{"formula": "orthorhombic Sn₃AlNb₅", "sg": "Cmcm", "xc": "r2SCAN", "computed VBM–CBM gap [eV]": 0.00}
{"formula": "monoclinic WYO₄Cl", "sg": "C2/m", "xc": "HSE06", "computed VBM–CBM gap [eV]": 4.53}
{"formula": "Li6Mg6Ge4Se13", "sg": "I-43m", "xc": "r2SCAN+rVV10", "computed VBM–CBM gap [eV]": 2.70}
{"formula": "PbTeI2", "sg": "P21/m", "xc": "HSE06", "computed VBM–CBM gap [eV]": 0.00}
{"formula": "β-lithium orthotantalate", "xc": "r2SCAN", "computed VBM–CBM gap [eV]": 5.15, "lab value": "smallest direct gap = 4.85 eV (diffuse reflectance)"}
{"formula": "orthorhombic Be₂BaO₃", "sg": "Fddd", "xc": "HSE06", "computed VBM–CBM gap [eV]": 5.74}
{"formula": "monoclinic PtP₂S₆", "sg": "C2", "xc": "vdW-DF3-opt2", "computed VBM–CBM gap [eV]": 1.01}
{"formula": "rhombohedral ZnYRbTe₃", "sg": "R3m", "xc": "HSE06", "computed VBM–CBM gap [eV]": 1.82}
{"formula": "HgInIO6", "sg": "P321", "xc": "HSE06+D3", "computed VBM–CBM gap [eV]": 1.86}
{"formula": "orthorhombic PbCdP₁₄", "sg": "Pnma", "xc": "HSE06", "computed VBM–CBM gap [eV]": 2.10}
{"formula": "orthorhombic Ag₄Ba₅Ge₄", "sg": "Immm", "xc": "PBE", "computed VBM–CBM gap [eV]": 0.00}
{"formula": "CePdP", "sg": "P63/mmc", "xc": "HSE06", "computed VBM–CBM gap [eV]": 0.00}
{"formula": "rhombohedral Hg₅Pd₃Cs₂", "sg": "R3̄m", "case": "no spin", "xc": "r2SCAN", "computed VBM–CBM gap [eV]": 0.00}
{"formula": "hexagonal AuBaSb", "sg": "P6₃/mmc", "xc": "r2SCAN+rVV10", "computed VBM–CBM gap [eV]": 0.00}
{"formula": "rhombohedral CaPbB₂O₆", "sg": "R3̄", "xc": "HSE06", "computed VBM–CBM gap [eV]": 3.71}
{"formula": "rhombohedral InNaS₂", "sg": "R3̄m", "xc": "HSE06", "computed VBM–CBM gap [eV]": 2.80, "lab value": "band gap = 2.3 eV"}
{"formula": "hexagonal BaRaLi₂H₆", "sg": "P6₃/mmc", "xc": "HSE06", "computed VBM–CBM gap [eV]": 3.75}
{"formula": "α-lithium aluminum oxide", "xc": "DD-r2SCANH", "computed VBM–CBM gap [eV]": 10.67}
{"formula": "tetragonal Pa₄Na", "sg": "P4/nmm", "xc": "r2SCAN", "computed VBM–CBM gap [eV]": 0.00}
{"formula": "ZnO", "sg": "P4/nmm", "xc": "r2SCAN+rVV10", "computed VBM–CBM gap [eV]": 1.15, "lab value": "ZnO (phase not stated): band gap = 3.4 eV (bulk, experimental value)"}
{"formula": "orthorhombic ScCoRa₃O₆", "sg": "Aea2", "xc": "r2SCAN", "computed VBM–CBM gap [eV]": 1.13}
{"formula": "chalcopyrite CuBSe₂", "sg": "I4̄2d", "xc": "HSE06", "computed VBM–CBM gap [eV]": 2.39}
{"formula": "orthorhombic Sn₂BaIF₅", "sg": "Pmma", "xc": "r2SCAN+rVV10", "computed VBM–CBM gap [eV]": 2.84}
{"formula": "rhombohedral TaBa₃NaO₆", "sg": "R3̄c", "xc": "HSE06", "computed VBM–CBM gap [eV]": 4.93}
{"formula": "orthorhombic silver aluminum oxide", "sg": "Pna2₁", "xc": "DD-r2SCANH with spin-orbit coupling", "computed VBM–CBM gap [eV]": 3.48, "lab value": "band gap = 2.8 eV (powder)"}
{"formula": "trigonal ZrGe₂N₄", "sg": "P3̄m1", "xc": "HSE06", "computed VBM–CBM gap [eV]": 2.27}
{"formula": "calcite-type magnesium carbonate", "xc": "HSE06", "computed VBM–CBM gap [eV]": 7.16}
{"formula": "pseudowollastonite-type YSiO₂N", "sg": "C2/c", "xc": "HSE06", "computed VBM–CBM gap [eV]": 5.71}
{"formula": "TlCuZr2Se4", "sg": "R3m", "xc": "r2SCAN", "computed VBM–CBM gap [eV]": 0.00}
{"formula": "tetragonal MgLiBN₂", "sg": "P4/nmm", "xc": "HSE06+D3", "computed VBM–CBM gap [eV]": 2.87}
{"formula": "monoclinic Tl₃SbO₃", "sg": "P2₁/c", "xc": "HSE06", "computed VBM–CBM gap [eV]": 2.40}
{"formula": "CaY2CF4", "sg": "R-3m", "xc": "HSE06", "computed VBM–CBM gap [eV]": 2.24}